Computed values

At the PET-OMat-S+D3(BJ) (machine-learned potential) level, Bi2YO4Cl [P4/mmm, #123] ((110) plane strained biaxially by +1.5%) shows a volume of 17 Å³ per atom. As measured, unstrained Bi2YO4Cl (P4/mmm) has a volume of 16.46 Å³/atom (diffraction). According to r²SCAN, AlBi2ScO6 [R3, #146] has a volume of 13 Å³ per atom. According to GGA-PBE, V6Mo6Fe [R-3m] has a volume of 14 Å³ per atom. According to GGA-PBE, RuMgO3 [C2/c, #15] has a volume of 12 Å³ per atom. According to GGA-PBE, orthorhombic ScLaO3 [Pnma, #62] ((001) plane strained biaxially by +2.4%) has a volume of 14 Å³ per atom. In experiments on unstrained ScLaO3 (Pnma), the volume is 13.31 Å³/atom (diffraction). At the GGA-PBEsol level, ZrFe2BaO6 [P4/mmm, #123] (remark: doubtful) shows a volume of 11 Å³ per atom. According to r²SCAN, sphalerite-type CdSe (remark: doubtful) has a volume of 29 Å³ per atom. When CdSe (P63mc) is measured, the volume is 28.05 Å³/atom (diffraction). At the LDA level, Co2P [Fm-3m] (+1.5% biaxial strain in the (001) plane) shows a volume of 11 Å³ per atom. In the lab, unstrained Co2P (Pnma) shows a volume of 10.92 Å³/atom (diffraction). At the LDA level, NiMn2CoFe4 [R3m, #160] shows a volume of 10 Å³ per atom. At the LDA level, Ge7C [Amm2, #38] shows a volume of 21 Å³ per atom. At the GGA-PBE level, WTiO4 [Cmmm] (+1% biaxial strain in the (010) plane) shows a volume of 11 Å³ per atom. At the GGA-PBEsol level, VTaSe5 [I4mm, #107] (pressure: 4 GPa) shows a volume of 33 Å³ per atom.